First-principles data

DFT (r2SCAN) run on Ni6Pr12Ge (space group Im-3, no. 204), H interstitial (H_i) (remark: 4f moments left out) finished: binding energy of a single interstitial H atom = 0.81 eV, relaxation volume of one H interstitial = 1.1 Å^3, change in total magnetization of the cell upon insertion of one H atom = 0.00 μB
G0W0 with spin-orbit coupling run on Ag3RbTe2 (space group C2/m, no. 12) finished: theoretical band-gap energy = 1.0 eV
DFT (r2SCAN) run on Ga2Hf3Sb (space group Cmcm, no. 63) finished: volume per atom = 20 Å³ per atom
DFT (r2SCAN) run on Cu6SrSi2 (space group P4/mmm, no. 123) finished: volume per atom = 15 Å³ per atom
r2SCANh run on GaIn5Lu6O18 (space group Cm, no. 8) finished: theoretical band-gap energy = 3.3 eV
HSE06, as a correction to r2SCAN+rVV10 run on BeHgS2(110) (space group I-42d, no. 122) finished: ionization energy I from DFT-HSE06 = 6.48 eV, HSE06 electron affinity of the most stable surface = 3.95 eV
band alignment in G0W0 (on r2SCAN's bands) run on cubic perovskite strontium titanate(110) finished: IP (G0W0) = 7.25 eV, E_vac − E_CBM (G0W0, most stable face) = 3.62 eV; vs expt.: SrTiO3 (cubic perovskite, Pm-3m): ionisation energy 7.5 eV ((001) face, photoelectron spectroscopy); SrTiO3 (perovskite, Pm-3m): electron affinity 4.1 eV (single crystal)
DFT (r2SCAN) run on Ga4Ir2Ac(101) (space group Pnma, no. 62) finished: γ_surf = 1.1 J/m²